Computed values

Formula, Symmetry, System, experiment, Method, Remark, Result
HfTaC2 (hafnium tantalum carbide), No. 166, -, -, DFT-PBE, -, atomic volume 11.9 Å3/atom
B2 AlRu, Pm-3m, -, "shear modulus = 106 GPa (polycrystal, experimental column of Table 8), Young's modulus = 267 GPa (B2)", DFT-PBEsol, -, density of states N(E) averaged over approximately EF ± 0.2 eV 0.789 states/eV per atom; GH 116.1 GPa; Young's modulus (Voigt–Reuss–Hill average) 296.4 GPa; stiffness matrix element C11 342.8 GPa; stiffness matrix element C12 159.4 GPa; stiffness matrix element C44 136.0 GPa
Se, P3121, -, smallest direct gap = 1.95 eV (at an unstated temperature), PBE+D3(BJ), -, "theoretical direct gap Eg,dir 0.509 eV"
intermetallic Ti2CuAl, No. 123, -, -, EAM (force field), doubtful: it relaxed to a cell whose proportions differ from the given one's by over 8%, atomic volume 16.1 Å3/atom
B3N2P, Imm2, +3% shear strain between [001] and [100], -, GW (G0W0 from PBE), -, theoretical E_gap 1.76 eV
SrCd2O3 (strontium cadmium oxide), No. 65, using the SrMn2O3 cell parameters, -, DFT-PBEsol, -, theoretical E_gap 0.00 eV
Sn4Ge3Si5, No. 8, pressurized to 4 GPa, -, DFT-PBEsol, -, largest Si–ligand distance in the first coordination shell 2.589 angstrom; relative change in volume ΔV/V0 -5.730 %
Pt2Ge (platinum germanide), No. 194, -, -, LAK, -, density of states N(E) averaged over approximately EF ± 0.2 eV 0.470 states/eV per atom
PbIn2O4 (lead indium oxide), No. 9, -, -, PW91, doubtful, average electron effective mass 0.96 m_0
TiGe, F-43m, -, -, GW (G0W0 from PBE), "doubtful: the step to a band edge, which was taken from another method's bands, may not hold here", "theoretical direct gap Eg,dir 0.518 eV"
HfWO5 (hafnium tungsten oxide), No. 6, -, -, DFT-PBEsol, -, E_f -2.70 eV per atom
Ga5P2Bi3, No. 44, "(100) biaxial strain, ε = -3%", -, DFT (LDA), "doubtful: the k-mesh, or the interpolation on it, may be too coarse", density of states N(E) averaged over approximately EF ± 0.2 eV 0.076 states/eV per atom
LiCuVF6 (lithium copper vanadium fluoride), No. 150, -, -, PBE+U, -, E_f -2.75 eV per atom
Al3B3N4P2, Cm, -, -, DFT (LDA), -, atomic volume 11.8 Å3/atom
Ba2YNbO6 (barium yttrium niobium oxide), No. 225, "(111) biaxial strain, ε = +0.5%", -, PET-MAD-S 1.6+D3(BJ) (machine-learned potential), -, energy difference ΔE with respect to the unstrained lattice 0.562 meV/atom; ⟨σ∥⟩ (tension positive) 1.213 GPa
intermetallic FeCoPtNi, No. 47, "uniaxially strained by +2% along [010], zero transverse strain", -, PET-OMat-S (machine-learned potential), -, energy difference ΔE with respect to the unstrained lattice 3.906 meV/atom; uniaxial tensile stress (negative in compression) 4.973 GPa
sulvanite Cu3NbS4, P-43m, -, "volume = 20.80 Å³/atom (294 K, diffraction)", DFT-PBE, -, atomic volume 21.2 Å3/atom
NbWSe3Te, P3m1, +2% uniaxial strain along [1-100], -, rev-vdW-DF2, -, density of states N(E) averaged over approximately EF ± 0.2 eV 0.540 states/eV per atom; energy difference ΔE with respect to the unstrained lattice 3.601 meV/atom; uniaxial tensile stress (negative in compression) 2.702 GPa
Sc2NiFeO6 (scandium nickel iron oxide), No. 146, -, -, rev-vdW-DF2+U, -, density of states N(E) averaged over approximately EF ± 0.2 eV 0.495 states/eV per atom; spin polarisation near the Fermi level 80.89 %; largest local spin magnetic moment μ_spin 3.956 Bohr magnetons
In2PAs, No. 115, -, -, DFT-r2SCAN, -, atomic volume 27.1 Å3/atom
bcc In, -, [111] axis strained uniaxially by -1%, -, MS2, -, density of states N(E) averaged over approximately EF ± 0.2 eV 0.449 states/eV per atom; average Fermi velocity 15.77 10⁵ m/s; energy difference ΔE with respect to the unstrained lattice 0.247 meV/atom; uniaxial tensile stress (negative in compression) -0.183 GPa
w-BN, -, "(0001) biaxial strain, ε = -1.5%", -, DFT-PBEsol, -, energy difference ΔE with respect to the unstrained lattice 9.384 meV/atom; ⟨σ∥⟩ (tension positive) -17.44 GPa
Al2PSb, No. 115, -, -, HSEsol, -, "theoretical direct gap Eg,dir 1.202 eV"
Pd3NiSi4 (palladium nickel silicide), No. 146, -, -, MACE-MPA-0 (machine-learned potential), -, bulk modulus B0 138 GPa